Q: What does revM11 give for Mg2CdO3 (magnesium cadmium oxide) in P-3m1 (+0.8% biaxial strain in the (10-10) plane)?
A: The calculated lowest direct bandgap is 9.553 eV.

Task: estimate the hybrid DFT (HSE06) result for In2Ga2Al3As7 (indium gallium aluminum arsenide) in R3m.
Answer: calculated lowest direct bandgap 0.989 eV

Task: estimate the DFT (r2SCAN) result for ordered Sn0.125Ge0.125Si0.75 in P-42m.
Answer: calculated lowest direct bandgap 0.325 eV

Task: estimate the DFT (LDA) result for CsScS2 in P63/mmc (-1.5% uniaxial strain along [1-100]).
Answer: calculated lowest direct bandgap 2.224 eV

When Hg3Te2Cl2 (I213) is measured, the smallest direct gap is 2.82 eV (295 K, absorption edge).
Task: estimate the PBE0-1/3+SOC result for Hg3Te2Cl2 in I213.
Answer: calculated lowest direct bandgap 3.981 eV

Task: estimate the hybrid DFT (HSE06) result for AgCuZnSiSe4 in I-4.
Answer: calculated lowest direct bandgap 1.922 eV and reciprocal of the direction-averaged inverse hole effective mass 0.389 m_e

Q: What does SCAN0 give for RbZnSb (rubidium zinc antimonide) in P-6m2?
A: The calculated lowest direct bandgap is 1.866 eV.

Experiment gives CuGaO2 (Pna21) an optical gap of 1.47 eV (at an unstated temperature, by diffuse reflectance, on a powder).
Q: What does hybrid DFT (HSE06) give for delafossite CuGaO2 in R-3m?
A: The calculated lowest direct bandgap is 3.798 eV.

Q: What does SCAN0 give for Mg2CdZnO4 (magnesium cadmium zinc oxide) in P-4m2 (at 8 GPa)?
A: The calculated lowest direct bandgap is 4.014 eV.

Task: estimate the PBEsol0 result for Sc3GaN4 in Pmmm.
Answer: calculated lowest direct bandgap 2.156 eV

Task: estimate the DFT (r2SCAN) result for BeHg3Te4 (beryllium mercury telluride) in P-4m2.
Answer: calculated lowest direct bandgap 0.183 eV

Q: What does BEEF-vdW give for ordered MgS0.5Se0.5 in R-3m (-1% biaxial strain in the (0001) plane)?
A: The calculated lowest direct bandgap is 2.782 eV.

Task: estimate the DFT (LDA) result for LaAlCN2O2 in P3m1.
Answer: calculated lowest direct bandgap 2.896 eV

Task: estimate the HSE06+D3 result for AgAsCO in P21/m.
Answer: calculated lowest direct bandgap 2.805 eV

Task: estimate the DFT (r2SCAN) result for Sc3AlO6 (scandium aluminum oxide) in P-3m1.
Answer: calculated lowest direct bandgap 3.868 eV

Q: What does revM06 give for Cu2ZnGeTe4 in I-4 (remark: doubtful)?
A: The calculated lowest direct bandgap is 2.454 eV.